Ag2ZnTiTe4 (No. 82) | PET-OMat-S (machine-learned potential) | heat of formation -0.34 eV atom⁻¹
ZrCuGa2 (No. 123), under 1.5 GPa pressure | SG4 | average DOS within approximately ±0.2 eV of the Fermi level 0.346 states/eV per atom | average electron speed at the Fermi level 6.071 10⁵ m/s
MnO (No. 36), -3% (001) biaxial strain | r²SCAN+rVV10 | mean atomic volume 12.3 Å3/atom [experimental value: unstrained MnO (Fm-3m): volume 10.98 Å³/atom (diffraction)]
Zr5C2N3 (No. 187) | r2SCAN | calculated density 6.765 g/cm³ | average nearest-neighbor distance 2.330 Å | unit-cell parameter a 3.190 Å | unit cell dimension c 14.54 Å | average Zr-site bond length (6 nearest neighbors) 2.347 Å
NbTiWSi6 (P2) | PBEsol | mean atomic volume 13.8 Å3/atom
Na2ScAsS4 (No. 10) | PBEsol | frequency of the lowest Γ-point optical mode (negative values denote imaginary frequencies) 17.86 cm⁻¹ | mean high-frequency relative permittivity 8.346 | zero-frequency electronic refractive index (directional average) 2.889
AlN (Fm-3m), -1.2% biaxial strain in the (001) plane | HSE06+BSE | n at 589 nm including e–h interaction 2.357 [experimental value: unstrained AlN (wurtzite, P63mc): refractive index 2.1 (at 555 nm, 300 K)]
CaAg2Te2 (No. 164) | PBEsol | elastic Debye temperature θ_D 172.2 K
Li3PSe4 (No. 121) | r2SCAN | frequency of the lowest Γ-point optical mode (negative values denote imaginary frequencies) 56.09 cm⁻¹
AgNCO (No. 11), +1% (001) biaxial strain | HSE06+D3 (remark: without LO-TO splitting) | maximum zone-center phonon frequency (no LO-TO splitting) 2300 cm⁻¹ [experimental value: unstrained AgNCO (P21/m): highest zone-centre phonon 2152 cm⁻¹ (powder, FT-IR absorption)]
VCu (No. 221) | BLYP | average DOS within approximately ±0.2 eV of the Fermi level 1.162 states/eV per atom | average electron speed at the Fermi level 2.160 10⁵ m/s
Cu2B2STe2Se (No. 5) | r²SCAN+D3(BJ) | electron effective mass m* 0.35 m_0
Ba4BiSb3O10 (No. 1) | r2SCAN (remark: doubtful: two programs disagree under PBEsol) | electron effective mass m* 0.87 m_0
MgSb2 (Pna21) | r2SCAN (remark: without LO-TO splitting) | maximum zone-center phonon frequency (no LO-TO splitting) 269 cm⁻¹
VHf2S3Se3 (No. 156) | r²SCAN+rVV10 | average DOS within approximately ±0.2 eV of the Fermi level 0.213 states/eV per atom | spin polarization near E_F 79.33 % | largest atomic spin magnetic moment 1.398 Bohr magnetons
SrCa5O6 (No. 12), -0.5% (001) biaxial strain | r2SCAN | ε(0) 15.1